- V3Pd6Ni6Al in P-6m2: PBE magnetic moment per atom 0.04 Bohr magnetons per atom
- Nb2CrN3 in P-6m2: rSCAN magnetic moment per atom 0.48 Bohr magnetons per atom
- FeCo3PtNi3 in P4mm: PBE magnetic moment per atom 1.27 Bohr magnetons per atom
- Ti4CrAlN2 in P-6m2, uniaxial strain ∥ [0001]: +1%: WC magnetic moment per atom 0.31 Bohr magnetons per atom
- zinc blende CrP: PBE magnetic moment per atom 1.17 Bohr magnetons per atom
- RhCoAl2 in C2/m: PBE (remark: not the ground state) magnetic moment per atom 0.18 Bohr magnetons per atom
- Mn2IrCu in C2/m, same cell size and shape as Mn2IrPd: PBEsol magnetic moment per atom 0.00 Bohr magnetons per atom
- Hf3VSSe7, sheet: PBEsol magnetic moment per atom 0.10 Bohr magnetons per atom
- NaFeSn in P6_3/mmc: PBE (remark: not the ground state) magnetic moment per atom 0.89 Bohr magnetons per atom
- KVTe2 in R3m: r2SCAN magnetic moment per atom 0.50 Bohr magnetons per atom
- GdYPt2Sn2 in R3m: PBEsol magnetic moment per atom 1.26 Bohr magnetons per atom
- Nd2CuO4 in I4/mmm, +4.5% axial strain along [100] at fixed cross-section: PBEsol magnetic moment per atom 0.81 Bohr magnetons per atom
- Fe2Co3Pt3 in P-4m2: PBEsol magnetic moment per atom 1.50 Bohr magnetons per atom
- cubic quadruple perovskite SrMn7O12: PBE+U magnetic moment per atom 1.35 Bohr magnetons per atom
- CrTi3MoN5 in I4mm: AM05 (remark: not the ground state) magnetic moment per atom 0.21 Bohr magnetons per atom
- La2Co2AlAs in P4mm: WC magnetic moment per atom 0.15 Bohr magnetons per atom
- Mn2FeTe3 in R32, (0001) biaxial strain, ε = -1.5%: LDA magnetic moment per atom 1.54 Bohr magnetons per atom
- PdNi5 in R32, magnetic moments reversed on every other (10-10) plane: PBE magnetic moment per atom 0.00 Bohr magnetons per atom
- V2TaNbO8 in Immm, magnetic moments reversed on every other (110) plane: PBE magnetic moment per atom 0.00 Bohr magnetons per atom
- CsMnW2O8 in P-1: PBE+U magnetic moment per atom 0.00 Bohr magnetons per atom
- Sr5Fe2IrO10 in I4/mmm: r2SCAN magnetic moment per atom 0.14 Bohr magnetons per atom
- Heusler VNi2Sn in Fm-3m: r2SCAN magnetic moment per atom 0.55 Bohr magnetons per atom
- BaMnPSb in I4/mmm: TPSS magnetic moment per atom 0.00 Bohr magnetons per atom
- VNbO4 in Cmmm: PBEsol magnetic moment per atom 0.31 Bohr magnetons per atom
- Co2Pt2SnSb in R3m: PBEsol magnetic moment per atom 0.62 Bohr magnetons per atom
- Pb4FeRuTa2O12 in I4/mmm: PBE+U magnetic moment per atom 0.30 Bohr magnetons per atom
- TiNb3Co8 in P-4m2: optB88-vdW magnetic moment per atom 0.00 Bohr magnetons per atom
- PtNi5 in P-3m1: revPBE magnetic moment per atom 0.57 Bohr magnetons per atom
- PrOBr in P4/nmm: PBEsol magnetic moment per atom 0.67 Bohr magnetons per atom
- WReS3Te in P3m1, same cell size and shape as VReS3Te: vdW-DF-C09 magnetic moment per atom 0.00 Bohr magnetons per atom
- W3FeB8 in P3m1: r2SCAN magnetic moment per atom 0.13 Bohr magnetons per atom
- CaCu5-type LaCo5 in P6/mmm, -0.5% uniaxial strain along [1-100]: PBEsol magnetic moment per atom 1.12 Bohr magnetons per atom; vs lab value: unstrained LaCo5 (P6/mmm): net moment 1.41 μB/atom (at 4.2 K, by magnetisation measurements)